HSEsol run on Ca2NiPd (space group Fm-3m) (remark: doubtful: a missing or small moment may come from starting with too little spin, or none; without LO-TO splitting) finished: highest Γ-point phonon frequency = 223 cm-1
PET-MAD-S 1.6 (machine-learned potential) run on P2TaV (space group Imm2, no. 44) (remark: without LO-TO splitting) finished: highest Γ-point phonon frequency = 395 cm-1
r²SCAN run on C3TaTi5 (space group P31m, no. 157) (remark: without LO-TO splitting) finished: highest Γ-point phonon frequency = 667 cm-1
r²SCAN run on Ba2IrNiO6 (space group Fm-3m, no. 225), (001) plane strained biaxially by +3% (remark: without LO-TO splitting) finished: highest Γ-point phonon frequency = 706 cm-1
PBEsol run on GeSi (space group P3m1, no. 156) (remark: without LO-TO splitting) finished: highest Γ-point phonon frequency = 409 cm-1 [observed: Si0.5Ge0.5 (diamond-type random alloy, Fd-3m): highest zone-centre phonon 490 cm⁻¹ (film, 300 K, Raman scattering)]
WC run on NaSe2Tl (space group P-6m2, no. 187) (remark: without LO-TO splitting) finished: highest Γ-point phonon frequency = 182 cm-1
LDA run on Cl3GeH4N (space group R3, no. 146) (remark: without LO-TO splitting) finished: highest Γ-point phonon frequency = 3248 cm-1
PET-OMAD-S (machine-learned potential) run on As2Ga2InSb (space group Imm2, no. 44) (remark: without LO-TO splitting) finished: highest Γ-point phonon frequency = 237 cm-1
PBEsol run on As2La2O2PdZn (space group P-4m2, no. 115), under uniaxial strain of -0.8% in the [100] direction (remark: without LO-TO splitting) finished: highest Γ-point phonon frequency = 425 cm-1
PBEsol run on CoGa2S4 (space group I-4) (remark: without LO-TO splitting) finished: highest Γ-point phonon frequency = 358 cm-1
PET-OMAD-S (machine-learned potential) run on Al2SSe2 (space group Cm, no. 8) (remark: without LO-TO splitting) finished: highest Γ-point phonon frequency = 424 cm-1
r²SCAN run on half-Heusler BiFeNb (remark: without LO-TO splitting) finished: highest Γ-point phonon frequency = 245 cm-1
PBEsol run on CHf3N3Nb (space group P4/mmm, no. 123) (remark: without LO-TO splitting) finished: highest Γ-point phonon frequency = 672 cm-1
PBEsol run on Cs2TlCl3 (space group Immm), -1.5% biaxial strain in the (001) plane (remark: without LO-TO splitting) finished: highest Γ-point phonon frequency = 139 cm-1
PET-OMat-S (machine-learned potential) run on Zr3MoPt2Si3 (space group Amm2) (remark: without LO-TO splitting) finished: highest Γ-point phonon frequency = 366 cm-1
PBEsol run on AlGaScZn (space group Pmmm, no. 47) (remark: without LO-TO splitting) finished: highest Γ-point phonon frequency = 322 cm-1